First-principles data

[HSE06] ordered Mg0.25Hg0.5Zn0.25Te (P-4m2, no. 115): second-order elastic constant C33 = 54.33 GPa, second-order elastic constant C44 = 22.04 GPa, Poisson's ratio (Voigt–Reuss–Hill average) = 0.324, polycrystalline P-wave velocity = 3.177 km/s, transverse sound velocity vt of the polycrystalline aggregate = 1.621 km/s, Debye temperature ΘD from the average sound velocity = 168.2 K
[TPSS] magnesium tin oxide Mg2SnO4 (C2/m, no. 12): calculated smallest valence-to-conduction band gap at the same k-point = 2.842 eV
[LMBJ] As2SO2 (C2, no. 5), +4.5% biaxial strain in the (001) plane: hole effective mass (harmonic mean over directions) = 1.562 m₀
[HSEsol] tungsten sulfide WS2 (P-6m2, no. 187), at 3 GPa: calculated bandgap = 1.70 eV [experiment: WS2 (P-6m2): optical gap 2.0 eV (film, 1 layer, photoluminescence)]